First-principles data

crystal; symmetry; measured; theory; remark; mean atomic volume [Å³/atom]
α-Ti2O3; -; volume = 10.53 Å³/atom (diffraction); HSE06; -; 10
PtAu; P63/mmc; -; PBEsol; -; 16
Ga2AlAs2Sb; Imm2, #44; -; BEEF-vdW; -; 26
BaBiS2F; P4/nmm; -; r2SCAN; -; 25
Mg2ZnO3; Cmmm, #65; -; HSE06; -; 9
InGaAl2S4Se2; Cm; -; HSE06+D3; -; 22
Ti4CoAl3; Cm; -; HSE03; -; 15
Pt4SeS3O16; Imm2, #44; -; PBEsol; doubtful: the cell isn't fully relaxed; 12